DFT results

We ran r2SCAN meta-GGA on RbScZr<sub>2</sub>O<sub>2</sub>N<sub>2</sub> [R3m, rhombohedral] and found that its volume is 13.4 Å³/atom. When La<sub>2</sub>SiC [Cmcm, orthorhombic] is calculated with r2SCAN meta-GGA, the volume is 23.7 Å³/atom. When rock-salt LaN [Fm-3m] (no spin) is calculated with r2SCAN meta-GGA, the volume is 18.7 Å³/atom. As measured, LaN (Fm-3m) has a volume of 18.62 Å³/atom (diffraction). We ran r2SCANh on RaCa<sub>7</sub>W<sub>8</sub>O<sub>32</sub> [C2, monoclinic] and found that its volume is 13.5 Å³/atom. We ran r2SCAN meta-GGA on K<sub>3</sub>Hf<sub>4</sub>Ti<sub>8</sub>N<sub>16</sub> [R3m, rhombohedral] and found that its volume is 12.3 Å³/atom. When NaReN2 [P21/m] is calculated with r2SCAN meta-GGA, the volume is 10.7 Å³/atom. When AgPt<sub>2</sub>SeS<sub>2</sub> [C2/m, monoclinic] is calculated with r2SCAN+rVV10, the volume is 19.0 Å³/atom. We ran r2SCANh on α-SrAl<sub>2</sub>O<sub>4</sub> and found that its volume is 13.6 Å³/atom. Measurements on SrAl2O4 (P21) find a volume of 13.71 Å³/atom (diffraction). When TiV<sub>2</sub>O<sub>7</sub> [C2/c, monoclinic] is calculated with r2SCAN meta-GGA, the volume is 18.1 Å³/atom. We ran r2SCAN meta-GGA on ScIr<sub>2</sub>Si<sub>2</sub> [I4/mmm, tetragonal] and found that its volume is 15.6 Å³/atom. When ordered MgSe<sub>0.5</sub>S<sub>0.5</sub> [P-4m2, tetragonal] is calculated with r2SCAN meta-GGA, the volume is 24.4 Å³/atom. We ran r2SCAN meta-GGA on NaLaY6Zr2N10 [P-6m2] and found that its volume is 14.4 Å³/atom. When V<sub>2</sub>W<sub>4</sub>O<sub>17</sub> [C2/m, monoclinic] is calculated with r2SCAN meta-GGA, the volume is 13.8 Å³/atom. When Sn<sub>7</sub>Nb<sub>4</sub>O<sub>24</sub> [P2/m, monoclinic] is calculated with r2SCAN meta-GGA, the volume is 12.3 Å³/atom. We ran r2SCAN+rVV10 on OsTe<sub>2</sub> [Pa-3, cubic] and found that its volume is 22.1 Å³/atom. Experimentally, OsTe2 (Pa-3) has a volume of 21.81 Å³/atom (diffraction). When Rh5IrSe8 [P2/m] is calculated with r2SCAN meta-GGA, the volume is 18.6 Å³/atom. When RbSb [P2<sub>1</sub>/c, monoclinic] is calculated with r2SCAN+rVV10, the volume is 41.6 Å³/atom. When it is measured, the volume is 41.24 Å³/atom (293 K, diffraction). We ran r2SCAN meta-GGA on NaMgCuSi [Pmn21] and found that its volume is 20.4 Å³/atom. We ran r2SCAN meta-GGA on Mo<sub>2</sub>AlSi [Cmcm, orthorhombic] and found that its volume is 14.8 Å³/atom. When AlIr<sub>2</sub>O<sub>6</sub> [P4<sub>2</sub>/mnm, tetragonal] is calculated with r2SCAN meta-GGA, the volume is 10.0 Å³/atom. When RaZn<sub>3</sub>O<sub>4</sub> [P3<sub>1</sub>21, trigonal] is calculated with r2SCAN+rVV10, the volume is 14.1 Å³/atom. We ran r2SCAN meta-GGA on TiV<sub>2</sub>N<sub>3</sub> [C2/m, monoclinic] and found that its volume is 9.2 Å³/atom. When ScNbFeAl3 [R-3m] is calculated with r2SCAN meta-GGA, the volume is 16.0 Å³/atom. We ran r2SCAN meta-GGA on W<sub>3</sub>Au<sub>2</sub>Si<sub>6</sub> [Immm, orthorhombic] and found that its volume is 14.8 Å³/atom.